Computed values

Mo3N4V (space group P-3m1), +1% (0001) biaxial strain / DFT-r2SCAN / density of states N(E) averaged over approximately E_F ± 0.2 eV 0.410 states/eV per atom / strain energy 4.003 meV atom⁻¹ / mean in-plane stress (negative in compression) 6.787 GPa
Ge2O6TiZr (space group I4mm) / DFT (LDA) / lowest q = 0 optical phonon frequency ν_opt (minus sign if imaginary) -192.4 cm⁻¹ / orientationally averaged electronic relative permittivity ε_r,∞ 6.320 / directionally averaged long-wavelength refractive index 2.514 / birefringence (n_e − n_o) -0.054
Ba4Se3Te (space group Pm-3m) / DFT-PBE / bulk elastic modulus 34 GPa
BiBr9Cs3Sb (space group P3m1), -2.4% uniaxial deformation along [1-100] / DFT-PBE / hole effective mass m_h* harmonically averaged over directions 1.269 mₑ / strain energy 0.874 meV atom⁻¹ / tension-positive uniaxial stress -0.279 GPa
SrAgAs (space group P63/mmc) / DFT-PBEsol / V/N 24.1 A^3/atom [expt.: volume 24.55 Å³/atom (diffraction)]
WMoSe4 (space group Pmmn), -1% uniaxial strain along [010] / DFT (LDA) / calculated smallest direct gap 1.023 eV [expt.: unstrained WMoSe4 (alloy, P63/mmc): smallest direct gap 1.56 eV (optical absorption at room temperature)]
vacancy-ordered double perovskite Br6PtRb2 / MACE-MPA-0 (machine-learned potential) / speed of sound (longitudinal, polycrystalline) 2.156 km s⁻¹ / S-wave velocity of the polycrystalline material 1.206 km s⁻¹ / θ_D from the mean sound velocity 121.3 K
AsBiSe2Te (space group R3m) / DFT-PBEsol / m_e* 0.11 mₑ